DFT results

Calculations on ThCr2Si2-type PrCo2Si2 (space group I4/mmm) (-0.8% biaxial strain in the (001) plane) with PBE (remark: doubtful) yield a spin polarization near the Fermi level of 48.37 %. Calculations on a sheet of CuSn3O4 (+3% uniaxial strain in its plane, at right angles to a shortest lattice vector) with PBEsol yield a spin polarization near the Fermi level of 10.35 %, a largest on-site spin moment of 0.288 Bohr magnetons, a ΔE vs. the undeformed cell of 6.881 meV atom⁻¹ and a uniaxial stress (tension positive) of 2.128 N/m. With r2SCAN, we obtain for BaCaMn2Bi4 (space group P4mm) (remark: not the ground state) a spin polarization near the Fermi level of -22.40 % and a largest on-site spin moment of 4.085 Bohr magnetons. With LDA, we obtain for Cu2CdSnO4 (space group P-3m1) a spin polarization near the Fermi level of -23.38 % and a largest on-site spin moment of 0.142 Bohr magnetons. Calculations on Ni6InSn (space group P4/mmm, No. 123) with revPBE yield a spin polarization near the Fermi level of -44.15 % and a largest on-site spin moment of 0.176 Bohr magnetons. Calculations on Hf2Ru2VN5 (space group I4/mmm, No. 139) with LAK yield a spin polarization near the Fermi level of 64.20 % and a largest on-site spin moment of 1.401 Bohr magnetons. Calculations on HfTi2VSe8 (space group P2/m, No. 10) with r2SCAN+rVV10 yield a spin polarization near the Fermi level of 50.79 % and a largest on-site spin moment of 1.551 Bohr magnetons. With r2SCAN+rVV10, we obtain for Mo2RhPtAl4 (space group R-3m, No. 166) (at 12 GPa) (remark: doubtful) a spin polarization near the Fermi level of -71.63 %. With r2SCAN, we obtain for rock-salt thulium antimonide a spin polarization near the Fermi level of -86.78 % and a largest on-site spin moment of 1.552 Bohr magnetons. Calculations on cobalt (Co) (space group Fm-3m, No. 225) (spins ferromagnetic) with PBEsol yield a spin polarization near the Fermi level of -68.47 % and a largest on-site spin moment of 1.734 Bohr magnetons. As measured, Co (cubic close-packed (fcc), nanocrystalline, Fm-3m) has an ordered moment of 1.8 μB (film, 21.6 nm, for Co, 300 K, SQUID magnetometry). Calculations on Mn3Co3Ni2N2 (space group P-4m2, No. 115) with PBEsol (remark: doubtful) yield a spin polarization near the Fermi level of -19.56 %. With r2SCAN, we obtain for Mn2CoPd (space group P4/mmm) (remark: doubtful) a spin polarization near the Fermi level of -27.02 %. Calculations on La2RuAlO6 (space group P4/mmm, No. 123) with PBEsol (remark: doubtful) yield a spin polarization near the Fermi level of -7.07 % and a largest on-site spin moment of 0.206 Bohr magnetons. With r2SCAN, we obtain for Na2ZnVO4 (space group P-6m2, No. 187) (remark: doubtful) a spin polarization near the Fermi level of -19.35 % and a largest on-site spin moment of 0.225 Bohr magnetons. With LAK, we obtain for HfRu2NbO8 (space group P2/m) (remark: doubtful) a spin polarization near the Fermi level of -83.32 % and a largest on-site spin moment of 1.146 Bohr magnetons. With PBE, we obtain for NbMoCo6 (space group P-6m2, No. 187) (-1.5% uniaxial strain along [0001]) a spin polarization near the Fermi level of 3.82 %, a largest on-site spin moment of 0.424 Bohr magnetons, a ΔE vs. the undeformed cell of 3.636 meV atom⁻¹ and a stress along the uniaxial loading direction (positive for tension) of -5.744 GPa. With PBE, we obtain for Mn5Si3 (space group P63/mcm) (on the lattice of Nb5Si3) a spin polarization near the Fermi level of -28.66 % and a largest on-site spin moment of 3.212 Bohr magnetons. With PBE, we obtain for FeIr2Ni (space group P4/mmm, No. 123) (remark: doubtful) a spin polarization near the Fermi level of 27.96 %. With LDA, we obtain for Fe3RuPtNi (space group P3m1, No. 156) (remark: not the ground state; doubtful) a spin polarization near the Fermi level of 27.30 %. Calculations on W4VN5 (space group I4/m) (at 4.5 GPa) with LDA yield a spin polarization near the Fermi level of 51.53 %. Calculations on MnFePt6 (space group Fm-3m, No. 225) (on the lattice of MnFeNi6) with PBE yield a spin polarization near the Fermi level of -5.35 %, a Hill-averaged shear modulus GH of 263.7 GPa, a Young's modulus (Voigt–Reuss–Hill average) of 711.8 GPa, an elastic modulus C11 of 1007 GPa, an elastic modulus C12 of 679.6 GPa and an elastic modulus C44 of 363.4 GPa. With PBE, we obtain for IrCo2 (space group C2/c, No. 15) (-2.25% biaxial strain in the (001) plane) a spin polarization near the Fermi level of 5.52 %, a largest on-site spin moment of 1.415 Bohr magnetons and an average in-plane stress (σxx + σyy)/2 (tensile > 0) of -11.57 GPa. Calculations on Ir3Co5 (space group Fmm2, No. 42) with PBEsol yield a spin polarization near the Fermi level of -8.08 % and a largest on-site spin moment of 1.597 Bohr magnetons. With PBE, we obtain for ScFe3Mn3Sn6 (space group P6mm, No. 183) (+0.75% biaxial strain in the (0001) plane) a spin polarization near the Fermi level of -26.89 %, a largest on-site spin moment of 2.534 Bohr magnetons, a ΔE vs. the undeformed cell of 1.017 meV atom⁻¹ and an average in-plane stress (σxx + σyy)/2 (tensile > 0) of 1.699 GPa.